compound; space group; case; method; remark; result; lab value
Ge4Sn2SiC; Pm; -; DFT-PBEsol; -; "DOS near E_F (about ±0.4 eV) 0.246 states/eV per atom; G_VRH 28.70 GPa; Hill Young's modulus E_H 75.58 GPa; highest Γ-point phonon frequency of the simulation cell 507.2 1/cm; energy of mixing ΔE_mix (reference states: Ge4Si3C and Ge4Sn3C, both in space group Pm) 70.23 meV/atom; ν_VRH 0.317"; -
VRh; P2/m; -; DFT-HSE06; -; softest optical mode frequency at q = 0 (negative if unstable) 125.3 1/cm; -
ScTi2Si2; P4/mbm; -; PET-MAD-S 1.6 (machine-learned potential); -; "elastic constant C44 109.0 GPa; ν_VRH 0.191; polycrystalline P-wave velocity 7.653 km/s; transverse sound velocity v_t of the polycrystalline aggregate 4.731 km/s; elastic-constant Debye temperature T_D 612.0 K"; -
MgHg4S4Se; R3m; +1.6% biaxial strain in (0001), no Poisson relaxation; DFT-HSE06; -; "theoretical direct gap E_g,dir 0.706 eV; strain energy 5.349 meV/atom; mean in-plane normal stress in the tension-positive convention 1.993 GPa"; -
Mg2Ge; P4/nmm; -; vdW-DF3-opt2; -; DOS near E_F (about ±0.2 eV) 0.280 states/eV per atom; -
HfNb2; Cmmm; -; DFT-HSE06; without LO-TO splitting; highest phonon wavenumber at q = 0 (without LO–TO splitting) 217 1/cm; -
Rh3PtGa2; P2/m; (001) biaxial strain, ε = +1%; DFT-HSE06; -; "DOS near E_F (about ±0.2 eV) 0.487 states/eV per atom; strain energy 3.352 meV/atom; mean in-plane normal stress in the tension-positive convention 3.579 GPa"; -
KIrS2; R-3m; -; DD-RSH-CAM; -; theoretical direct gap E_g,dir 2.877 eV; -
GeSi3; P-4m2; +1.6% uniaxial deformation along [100]; DFT-r2SCAN; -; "c lattice constant 10.91 angstrom; density ρ 3.118 g cm⁻³; mean NN distance 2.376 angstrom; smallest first-neighbour distance of silicon 2.362 angstrom; longest center-to-vertex distance in the Si coordination polyhedron 2.409 angstrom; ⟨ε_⊥⟩ -0.311 %"; -
Zn2Sn2AsBi3; C2; -; DFT (LDA); -; theoretical energy gap 0.0 eV; -
InVO4-V; -; (100) biaxial strain, ε = -0.75%; DFT-r2SCAN; -; atomic volume 11 Å3/atom; unstrained InVO4 (Cmcm): volume = 13.53 Å³/atom (diffraction)
Sc2Ge2Se7; C2/m; -; DFT-r2SCAN; -; "density ρ 4.372 g cm⁻³; mean NN distance 2.417 angstrom; unit cell dimension a 8.939 angstrom; lattice constant b 11.05 angstrom; c lattice constant 6.211 angstrom; ∠(a, c) of the conventional cell 102.7 degrees"; -
TiRh5; Cmmm; -1% uniaxial deformation along [001]; DFT-PBEsol; -; softest optical mode frequency at q = 0 (negative if unstable) 141.6 1/cm; -
Pb3SnS4; R-3m; 6 GPa; SCAN; -; atomic volume 24 Å3/atom; -
ZnHgSe2; P3m1; -; DFT-r2SCAN; -; softest optical mode frequency at q = 0 (negative if unstable) 16.34 1/cm; -
Ni2SeO; Fmmm; -; PET-MAD-S 1.6 (machine-learned potential); -; highest Γ-point phonon frequency of the simulation cell 462.2 1/cm; -